DFT results

monoclinic Ca7Sc16RhSe32 in C2/m, no. 12
functional: r2SCAN
elastic shear modulus: 28 GPa
Young's modulus: 71 GPa

monoclinic La6As5Se in C2/m, no. 12
functional: r2SCAN
ρ: 6.03 g/cm³
E_hull (compound itself excluded from the hull): -5 meV per atom
cohesive energy (E_coh): 5.32 eV/atom
density of states at the Fermi level: 0.21 per eV per atom

triclinic Ni3Mo2O8(SeO3) in P-1, no. 2
functional: r2SCAN+U
calculated E_gap: 2.65 eV

monoclinic Co3Se4 in C2/m, no. 12
functional: r2SCAN
elastic shear modulus: 50 GPa
Young's modulus: 125 GPa

trigonal SrZn4O5 in P3m1, no. 156
functional: r2SCAN
ρ: 5.34 g/cm³
E_hull (compound itself excluded from the hull): 159 meV per atom
cohesive energy (E_coh): 3.94 eV/atom

Mg in Im-3m
functional: r2SCAN
V/N: 22.5 Å³/atom
measured: Mg (P63/mmc): volume 23.24 Å³/atom (diffraction)

monoclinic InSe2 in C2/m, no. 12
functional: r2SCAN+rVV10
incompressibility: 34 GPa

monoclinic Sc6O5 (10-1) surface in C2/m, no. 12
functional: r2SCAN
remark: on (10−1), next to Sc
r2SCAN CH4* dissociation barrier: 1.20 eV
r2SCAN activation energy for CH4 dissociation from the gas phase: 1.027 eV
r2SCAN dissociative adsorption energy of CH4 (adjacent fragments): -0.60 eV
r2SCAN transition-state energy for CH4 dissociation: 1.03 eV

NiGaO3 in P-1
functional: r2SCAN
remark: the magnetic order is undecided
largest site-resolved magnetic moment: 0.87 Bohr magnetons
saturation magnetization: 0.00 T
magnetic energy difference ΔE = E_other − EFM (lowest-energy other order): -1 meV per magnetic atom

tetragonal Ga2SiTe in P-4m2, no. 115
functional: r2SCAN+rVV10
formation energy per atom: -0.17 eV/atom

triclinic Ag2C3S3 in P-1, no. 2
functional: r2SCAN
V/N: 17.5 Å³/atom

HfPd3 in Pm-3m
functional: r2SCAN
magnetic moment per atom: 0.00 Bohr magnetons per atom

orthorhombic Bi3NbO7 in C2221, no. 20, point defect Ni(i)
functional: the study of a defect (r2SCAN, against HSE06's band edges)
defect formation enthalpy at mid-gap EF under the growth conditions most favourable to the defect: 1.03 eV
interstitial E_f at EF = Eg/2 (elemental chemical potential): 0.84 eV

Y2ScN3 in P-3m1
functional: a fit to the RPA's screening (on r2SCAN's bands)
range-separation parameter μ: 1.42 Å⁻¹

orthorhombic Dy2Au3Ga5 (101) surface in Ibam, no. 72
functional: r2SCAN
γ_surf: 0.99 J/m2

tetragonal ReAlGe (110) surface in I4mm, no. 107
functional: r2SCAN
γ_surf: 2.11 J/m2

rhombohedral KAg in R-3m, no. 166
functional: r2SCAN+rVV10
E_exfol: 12.2 meV/Å^2

orthorhombic Sr3Hg2Tl in Cmmm, no. 65
functional: r2SCAN
V/N: 32.0 Å³/atom

TiVSe4 in P2/m, (001) surface
functional: r2SCAN+rVV10
γ_surf: 0.19 J/m2

Zr2AlC MAX phase in P63/mmc
functional: r2SCANh
formation energy per atom: -0.78 eV/atom

monoclinic Ta4Pd3Te16 (401) surface in C2/m, no. 12
functional: r2SCAN+rVV10
γ_surf: 0.26 J/m2

orthorhombic Rb16MgHg7F32 in Pmmm, no. 47
functional: r2SCAN0
V/N: 19.7 Å³/atom

cubic Hg2Ir2O7 in Fd-3m, no. 227
functional: r2SCAN+rVV10
ρ: 11.32 g/cm³
E_hull (compound itself excluded from the hull): -48 meV per atom
cohesive energy (E_coh): 4.09 eV/atom
density of states at the Fermi level: 0.44 per eV per atom

cubic MoN2 (111) surface in Fd-3m, no. 227
functional: r2SCAN
γ_surf: 0.87 J/m2